MgSeO4 [I-4], +1.5% biaxial strain in the (001) plane
functional: SevenNet-l3i5+D3(BJ) (machine-learned potential)
average volume per atom: 18 Å³/atom

epsilon-InSe
functional: PET-OMAD-S+D3(BJ) (machine-learned potential)
average volume per atom: 27 Å³/atom

trigonal BeTe [P-3m1]
functional: LDA
average volume per atom: 22 Å³/atom

trigonal SrGe<sub>2</sub>Te<sub>3</sub> [P-3m1]
functional: LDA
average volume per atom: 29 Å³/atom

C15 NbCo2 [Fd-3m], +2% biaxial strain in the (001) plane
functional: MACE-MPA-0 (machine-learned potential)
average volume per atom: 13 Å³/atom
observed: unstrained NbCo2 (Fd-3m): volume 12.95 Å³/atom (diffraction)

tetragonal AlN [P4<sub>2</sub>/mnm], at 3 GPa
functional: r2SCAN+rVV10
average volume per atom: 11 Å³/atom
observed: AlN (P63mc) at ambient pressure: volume 10.43 Å³/atom (diffraction)

trigonal Cs<sub>3</sub>F<sub>2</sub>I [P-3m1]
functional: PBEsol
average volume per atom: 34 Å³/atom

monoclinic Cd<sub>3</sub>HgSe<sub>3</sub>Te [Cm]
functional: HSE03
average volume per atom: 31 Å³/atom

Li3PSSe3 [Cm]
functional: PBEsol
average volume per atom: 22 Å³/atom

PtRh [R-3m]
functional: PET-OMat-S (machine-learned potential)
average volume per atom: 15 Å³/atom

monoclinic In<sub>2</sub>TeS<sub>4</sub> [C2/m]
functional: MACE-MPA-0+D3(BJ) (machine-learned potential)
average volume per atom: 26 Å³/atom

rhombohedral Sc<sub>2</sub>S<sub>3</sub> [R-3]
functional: MACE-MPA-0 (machine-learned potential)
average volume per atom: 22 Å³/atom